When the (11-20) facet of PbCdSSe (No. 160) (4.1 Å film) is calculated with PBE, the ionization potential is 5.2 eV.
We ran PBE on the Vac$_{\mathrm{S}}^{0}$ defect (next to 2 Mo and 1 Nb) in a sheet of NbMoReS$_6$ (27-atom cell) and found that its ionization potential is 5.6 eV.
When an atomically thin sheet of tetradymite-type Sb$_2$SeTe$_2$ (No. 166) (3 layers) is calculated with HSE06, the ionization potential is 4.8 eV.
When the (100) facet of Sr$_2$ZrTiO$_6$ (No. 87) (5.7 Å film) is calculated with PBEsol, the ionization potential is 5.1 eV.
We ran rVV10 on an atomically thin sheet of BAs (boron arsenide) (No. 194) (3 layers) and found that its ionization potential is 5.0 eV.
When the (001) surface of BaS2 (Cmcm) (9.0 Å film) is calculated with PBE+D3(BJ), the ionization potential is 3.4 eV.
We ran r²SCAN on the (110) facet of Ba$_2$YTaO$_6$ (barium yttrium tantalate) (No. 225) (6.0 Å film) and found that its ionization potential is 5.2 eV.
When the (010) facet of BiSeI (bismuth selenoiodide) (No. 62) (4.2 Å film) is calculated with HSEsol, the ionization potential is 6.6 eV. As measured, BiSeI (Pnma) has an ionisation energy of 6.3 eV (approximate; BiOI contamination observed on sample surface).
We ran LDA on the (10-10) facet of wurtzite aluminum arsenide (10.4 Å film) and found that its ionization potential is 5.5 eV. When AlAs (F-43m) is measured, the ionisation energy is 6 eV.
We ran PBEsol on the (11-20) facet of GaBSb$_2$ (No. 160) (4.0 Å film) and found that its ionization potential is 5.0 eV.
We ran LDA on the (11-20) facet of Sn$_2$CGe (No. 160) (5.8 Å film) and found that its ionization potential is 4.6 eV.
We ran HSE06@PBE on a sheet of WS2 (P63/mmc) (3 layers) and found that its ionization potential is 5.3 eV. When WS2 (R3m) is measured, the ionisation energy is 5.74 eV (film, 1 layer).
We ran LDA on the (001) facet of m-zirconia (10.3 Å film) and found that its ionization potential is 7.3 eV.
When the (010) facet of InGa$_2$N$_3$ (No. 8) (5.0 Å film) is calculated with PBE, the ionization potential is 5.1 eV.
When the (100) facet of cristobalite silica (No. 92) (7.5 Å film) is calculated with LDA, the ionization potential is 8.3 eV. When SiO2 (amorphous) is measured, the ionisation energy is 9.4 eV.
We ran PBE+D3(BJ) on a sheet of In2SeS (P3m1) (3 layers) (remark: doubtful) and found that its ionization potential is 5.8 eV.
When the (100) facet of Mg$_2$SnSiN$_4$ (No. 82) (4.7 Å film) is calculated with PBEsol, the ionization potential is 4.4 eV.
We ran HSE06@PBE on an atomically thin sheet of HfSSe (No. 156) (5 layers) and found that its ionization potential is 6.1 eV.
When the (110) surface of AlN (Fm-3m) (11.5 Å film) is calculated with PBE0@PBE, the ionization potential is 5.9 eV. Experiment gives AlN (P63mc) an ionisation energy of 9.5 eV (air-exposed epitaxial film, unchanged after sputter and anneal, synchrotron ARUPS).
We ran PBEsol+D3(BJ) on the (100) facet of SnO$_2$ (tin dioxide) (No. 87) (16.0 Å film) and found that its ionization potential is 7.1 eV. Experiment gives SnO2 (rutile, P42/mnm) an ionisation energy of 8.5 eV.
When the (100) surface of rutile GeO2 (P42/mnm) (9.0 Å film) is calculated with LAK, the ionization potential is 9.0 eV.
We ran r²SCAN on the (10-10) facet of Ga$_6$AsP$_2$Sb$_3$ (No. 157) (12.5 Å film) and found that its ionization potential is 4.8 eV.
When the (010) facet of Cd$_2$Zn$_2$Se$_3$Te (No. 8) (4.2 Å film) is calculated with PBE0@PBE, the ionization potential is 6.8 eV.
When the (010) facet of GeSc$_2$SeTe$_3$ (No. 44) (8.8 Å film) is calculated with PBEsol, the ionization potential is 4.5 eV.
When the (11-20) facet of InAl$_2$P$_3$ (No. 156) (8.0 Å film) is calculated with LDA, the ionization potential is 5.8 eV.
We ran rVV10 on an atomically thin sheet of Sn$_2$GeZnO$_4$ (No. 6) (2 layers) (remark: doubtful) and found that its ionization potential is 4.3 eV.
We ran RPBE+D3 on the (11-20) facet of MgCdSSe (No. 156) (8.3 Å film) and found that its ionization potential is 6.0 eV.
We ran PBE+D3(BJ) on an atomically thin sheet of Bi$_2$Sb$_2$SeTe$_5$ (No. 12) (2 layers) and found that its ionization potential is 4.9 eV.
We ran PBEsol on the (001) facet of CsBSe$_3$ (No. 14) (11.8 Å film) and found that its ionization potential is 4.6 eV.
When the (001) surface of SnGeSi (C2/m) (5.3 Å film, hydrogen-capped) is calculated with PBE, the ionization potential is 4.8 eV.
We ran LDA on an atomically thin sheet of ordered WS$_{1.25}$Se$_{0.75}$ (No. 8) (1 layer) (remark: doubtful) and found that its ionization potential is 5.6 eV.
We ran PBE+D3 on the (100) facet of ordered InP$_{0.6}$Sb$_{0.4}$ (No. 119) (6.5 Å film) and found that its ionization potential is 4.5 eV.